Computed values

| compound | space group | case | measured | functional | V/N [Å³/atom] |
|---|---|---|---|---|---|
| NiAs-type MgS | - | - | MgS (Fm-3m): volume = 17.61 Å³/atom (diffraction) | MACE-MPA-0 (machine-learned potential) | 17.8 |
| ordered Cd0.5Zn0.5S0.5Se0.5 | #160 | - | - | r2SCAN+SOC | 24.0 |
| zinc-blende GaN | #216 | +2% (110) biaxial strain | unstrained GaN (P63mc): volume = 11.52 Å³/atom (diffraction) | GFN1-xTB (tight binding) | 13.3 |
| CsCl-type CsAu | Pm-3m | - | volume = 38.60 Å³/atom (293 K, diffraction) | r2SCAN+D3(BJ) | 37.5 |